Ga2Al2Sb3As (R3m) / DFT-PBE / bulk modulus K: 50 GPa
Ga2SeS (P-6m2) / PET-OMat-S+D3(BJ) (machine-learned potential) / bulk modulus K: 33 GPa
Sc4In3AlN8 (Cm) / PET-MAD-S 1.6+D3(BJ) (machine-learned potential) / bulk modulus K: 209 GPa
tantalum monophosphide (P-6m2) / DFT-PBEsol / bulk modulus K: 216 GPa [observed: TaP (I41md): bulk modulus = 225 GPa (synchrotron XRD in a diamond anvil cell)]
Cd2Ti3O8 (R-3m) / MACE-MPA-0 (machine-learned potential) / bulk modulus K: 135 GPa
HfZrN (Pmn2_1) / DFT-PBEsol / bulk modulus K: 192 GPa
InGaAl2O6 (R3) / SevenNet-l3i5+D3(BJ) (machine-learned potential) / bulk modulus K: 200 GPa
ferroelectric LiNbO3 (R3c) / DFT-r2SCAN / bulk modulus K: 117 GPa [observed: bulk modulus = 117.38 GPa (trigonal, single crystal, 298 K, Hill average of single-crystal constants, adiabatic, ultrasonic pulse)]